Simulation summary

PBE0@PBE run on (100) orthorhombic GeSiO4 surface in Pmn2_1, 5.5-Å-thick slab finished: calculated band gap = 5.74 eV
WC run on (111) 3C-Ag surface, 12.0-Å-thick slab finished: calculated band gap = 0.00 eV; vs measured: bulk Ag (Fm-3m): band gap = 0 eV (a metal, no gap)